Computed values

Calculations on ScZrCo2Ga2 (#31) with GGA-PBE yield a formation energy of -0.53 eV per atom.
Calculations on SnWO4 (C2/c) with r²SCAN yield a density of 6.82 g/cm³, an energy above competing phases of 74 meV/atom and a cohesive energy of 5.71 eV/atom.
With r²SCAN, we obtain for elpasolite-type (NH4)2NaFeF6 a theoretical least direct gap of 2.76 eV.
With HSEsol, we obtain for cesium lead bromide (CsPbBr3) (#12) a theoretical band gap of 3.63 eV.
Calculations on TaMnB (#63) with r²SCAN yield a volume of 12.2 Å³ per atom.
Calculations on NaAg2PS4 (#121) with HSE yield a theoretical least direct gap of 1.96 eV.
Calculations on MgMn2Ni4Al (#123) with r²SCAN yield a net magnetic moment of 1.27 μB per atom.
Calculations on potassium aurate (KAuO2) (#47) with r2SCANh yield a net magnetic moment of 0.00 μB per atom.
Calculations on K2NaOF (P4/nmm) with HSE yield a theoretical band gap of 3.44 eV.
With r²SCAN, we obtain for fcc lanthanum a volume of 36.9 Å³ per atom. Experiment gives it a volume of 37.30 Å³/atom (diffraction).
With r2SCAN+D3, we obtain for La2GaI2 (#166) a formation energy of -1.23 eV per atom.
With r²SCAN, we obtain for Na2BeB2O5 (#43) a formation energy of -2.51 eV per atom.
With r2SCAN+rVV10, we obtain for Cs2SrICl3 (#62) a volume of 40.9 Å³ per atom.
Calculations on BaLa2F8 (C2/m) with HSE yield a theoretical band gap of 9.13 eV.
Calculations on Cs2Cu3ZrF12 (#166) with r²SCAN yield a net magnetic moment of 0.06 μB per atom.
Calculations on BaLaGaO4 (Pnma) with HSEsol yield a volume of 15.1 Å³ per atom. In experiments on BaLaGaO4 (P212121), the volume is 15.42 Å³/atom (diffraction).
With r2SCAN+U, we obtain for CrRuCl6 (#148) a formation energy of -1.08 eV per atom.
Calculations on Rb2ReBr6 (#225) with r2SCAN+rVV10 yield a theoretical least direct gap of 1.84 eV.
Calculations on SrS2O6 (P21/c) with r²SCAN yield a volume of 18.7 Å³ per atom.
Calculations on FeTc3O12 (#167) with r²SCAN yield a density of 3.11 g/cm³, an energy above competing phases of -31 meV/atom and a cohesive energy of 5.06 eV/atom.
With r2SCAN+rVV10, we obtain for LaMgSnBr (P-3m1) a volume of 31.8 Å³ per atom.
Calculations on Ba3Tm2O6 (R-3c) with HSE yield a volume of 17.4 Å³ per atom.
With GGA-PBE, we obtain for SiNH (Pca21) a net magnetic moment of 0.00 μB per atom.
With r²SCAN, we obtain for Hf5Ga4 (#193) a density of 11.57 g/cm³, an energy above competing phases of 58 meV/atom, a cohesive energy of 5.30 eV/atom and a states at Fermi level of 0.85 per eV per atom.